With DFT (PBEsol), we obtain for hexagonal Al$_2$AgCu in P$\bar{6}$m2 (at the lattice parameters of Co$_2$AgCu) a ⟨d$_{NN}$⟩ of 2.525 angstrom and a mean distance between the aluminum site and the 12 closest atoms of 2.598 angstrom.
With DFT (PBEsol), we obtain for monoclinic Cu$_2$SnS$_3$ in Cc (biaxial ε$_∥$ = +2%, (001) plane) a strain energy of 6.473 meV per atom and a half-trace of the in-plane stress tensor (compression negative) of 2.729 GPa.
Calculations on ZnSnO3 in C2/m (+1.6% biaxial strain in the (100) plane, other dimensions held) with PBE0@PBE yield a calculated lowest direct bandgap of 2.935 eV. As measured, unstrained ZnSnO3 (R-3) has an optical gap of 3.7 eV (at an unstated temperature, by optical absorption).
Calculations on AlGa3P4 in P-43m (-2.4% biaxial strain in the (001) plane) with DFT (PBE) yield an average volume per atom of 20.6 Å3/atom.
Calculations on high quartz (SiO$_2$) (-3% uniaxial strain parallel to [1$\bar{1}$00]) with HSE06@PBE yield a calculated electronic band gap of 7.42 eV. When unstrained SiO2 (quartz, P3121) is measured, the band gap is 9.0 eV (approximate).
Calculations on Pb4SSeTe2 in C2 with DFT-LDA yield a formation enthalpy of -0.43 eV per atom.
Calculations on monoclinic Ge$_2$HfN$_4$ in Cc with SevenNet-0 (machine-learned potential) yield an average volume per atom of 12.1 Å3/atom.
Calculations on hexagonal AlBNAs in P$\bar{6}$m2 (biaxial ε$_∥$ = -0.5%, (0001) plane) with LDA (VWN) yield a CBM effective mass of 0.24 m0.
Calculations on cubic Mo$_3$Fe$_2$C in P4$_1$32 with DFT (PBE) yield a magnetic moment per atom of 0.67 μ_B/atom.
Calculations on rhombohedral Sn$_3$SiO$_8$ in R$\bar{3}$ (+3% uniaxial strain parallel to [11$\bar{2}$0]) with MACE-MPA-0 (machine-learned potential) yield a strain energy of 8.404 meV per atom and a tension-positive uniaxial stress of 8.452 GPa.
With DFT (PBE), we obtain for orthorhombic YCoCu in Imma a b of 5.113 angstrom, a lattice constant c of 7.403 angstrom, a mass density of 7.261 g/cm³ and a ⟨d$_{NN}$⟩ of 2.702 angstrom.
Calculations on SrZrO2Te in P4/mmm with r2SCAN+D3(BJ) yield a hole effective mass (harmonic mean over directions) of 1.943 m0, a Hill-averaged shear modulus G$_H$ of 51.13 GPa, an isotropic Young's modulus in the Voigt–Reuss–Hill (VRH) scheme of 130.0 GPa, an elastic modulus C$_{11}$ of 242.9 GPa and an elastic modulus C$_{12}$ of 107.1 GPa.
Calculations on TaSi2CGe2 in Imm2 with PET-OMat-S (machine-learned potential) yield an average volume per atom of 17.8 Å3/atom.
Calculations on 2H-GaAs with PBE+D3 yield an average volume per atom of 23.5 Å3/atom. Experiment gives GaAs (F-43m) a volume of 22.59 Å³/atom (diffraction).
Calculations on In2Ga2AlSb5 in R3m (-0.75% biaxial strain in the (0001) plane) with DFT (PBE) yield a min. optical phonon freq. at Γ (imag. as negative) of 26.92 cm-1.
Calculations on ZnAl6SiN8 in Pm (-0.75% biaxial strain in the (010) plane) with DFT (PBE) yield an a-axis lattice constant of 4.986 angstrom, a b of 6.328 angstrom, a lattice constant c of 5.345 angstrom, a mass density of 3.618 g/cm³, a ⟨d$_{NN}$⟩ of 1.842 angstrom and a shortest Zn nearest-neighbour distance of 2.032 angstrom.
Calculations on anatase TiO$_2$ (biaxial ε$_∥$ = +2.4%, (001) plane) with MACE-MPA-0 (machine-learned potential) yield an average volume per atom of 12.0 Å3/atom. As measured, unstrained TiO2 (I41/amd) has a volume of 12.01 Å³/atom (diffraction).
Calculations on monoclinic Zr$_2$Se$_3$Te in Cm (biaxial ε$_∥$ = -0.5%, (100) plane) with DFT-LDA yield a strain energy of 0.511 meV per atom and a half-trace of the in-plane stress tensor (compression negative) of -0.593 GPa.
Calculations on PbSi5C3Ge3 in P3m1 with GFN1-xTB (tight binding) yield an average volume per atom of 17.7 Å3/atom.
With DFT (PBEsol), we obtain for orthorhombic TaSiC$_2$ in Pmm2 a mass density of 8.463 g/cm³, a ⟨d$_{NN}$⟩ of 1.814 angstrom, an a-axis lattice constant of 2.582 angstrom, a b of 2.873 angstrom, a lattice constant c of 6.163 angstrom and a mean distance between the tantalum site and the 2 closest atoms of 2.297 angstrom.
Calculations on trigonal Ga$_2$PAs in P3m1 (at 3 gigapascals) with DFT (PBEsol) (remark: without LO-TO splitting) yield a highest-frequency Γ mode without LO–TO splitting of 366 cm-1.
Calculations on rhombohedral NaBiSe$_2$ in R$\bar{3}$m with r2SCAN meta-GGA yield a melting point of 1140 K.
With DFT (PBE), we obtain for simple cubic Si a mass density of 2.861 g/cm³, a ⟨d$_{NN}$⟩ of 2.536 angstrom, an a-axis lattice constant of 2.536 angstrom and a mean distance between the silicon site and the 3 closest atoms of 2.536 angstrom. In experiments on Si (phase not stated), the density is 2.33 g/cm³ (77 K).
Calculations on Sc2Cr2Fe2O9 in Pbam with PBE+U yield a magnetic moment per atom of 0.00 μ_B/atom.